cubic GeNi (space group P2<sub>1</sub>3, #198) by r2SCAN+SOC => mean atomic volume 13 Å3/atom; vs measured: GeNi (Pnma): volume 13.40 Å³/atom (diffraction)
C2F4 (space group P21/c), at 1 GPa by r2SCAN+D3(BJ) => mean atomic volume 11 Å3/atom